First-principles data

formula; symmetry; system; functional; remark; result; lab value
NbBi2Sb; Cm; -; r²SCAN+rVV10; -; formation energy per atom 0.0 eV atom⁻¹; -
triclinic Al2Ge2O7; P-1, No. 2; (011) facet; r2SCAN; -; surface energy σ 1.2 J m-2; -
tetragonal Cu2GeO4; I41/a, No. 88; -; r²SCAN+U+rVV10; -; V/N 12 Å3/atom; -
orthorhombic YBiHfO5; Pna21, No. 33; -; r²SCAN+rVV10; -; calculated Eg^dir 3.34 eV; -
Fe5Sn; P-3m1; -; the RPA on formation and cohesion (on r²SCAN's orbitals); -; RPA cohesive energy 4.06 eV atom⁻¹; -
trigonal Pd2HfO6; P-3m1, No. 164; -; r2SCAN; -; V/N 12 Å3/atom; -
SrRu2Te5; Pmn21; -; r2SCAN; -; formation energy per atom -0.7 eV atom⁻¹; -
monoclinic CoScZrO5; P21, No. 4; -; r²SCAN+U; -; calculated Eg^dir 1.88 eV; -
trigonal TiCoNi2Sb4; P3m1, No. 156; -; r²SCAN+rVV10; the magnetic order is undecided; magnetization M 0.1 Bohr magnetons per atom; -
orthorhombic Ge2SiO6; Pnnm, No. 58; -; HSE06; -; "calculated Eg^dir 4.77 eV; calculated density 5.68 g/cm^3; formation energy ΔEcp relative to the most competing phases 81 meV atom⁻¹"; -
tetragonal Li4Rh2B; I4/mmm, No. 139; -; r2SCAN; -; V/N 16 Å3/atom; -
Cu11V6O26; P-1; -; r²SCAN+U; -; "maximum atomic magnetic moment μ_max 0.71 Bohr magnetons; magnetisation μ0M 0.00 T; E(lowest non-FM order) − E(FM) -9 meV per magnetic atom"; -
rhombohedral C3Sb4; R-3m, No. 166; -; r²SCAN+rVV10; -; formation energy per atom 0.1 eV atom⁻¹; -
tetragonal BaMn2P2; I4/mmm, No. 139; -; r2SCAN; -; "maximum atomic magnetic moment μ_max 3.70 Bohr magnetons; magnetisation μ0M 0.00 T"; ordered moment 4.2 μB (ThCr2Si2-type tetragonal, powder, for Mn, neutron diffraction)
zinc-blende carborundum; -; -; r²SCAN+rVV10; -; "shear modulus 203 GPa; E 470 GPa"; shear modulus 168.3 GPa (β, cubic), Young's modulus 470 GPa (sphalerite)
epsilon carbide (Fe3C); -; -; r2SCAN; -; formation energy per atom 0.1 eV atom⁻¹; Fe3C (Pnma): formation enthalpy 25.2 kJ/mol (298 K)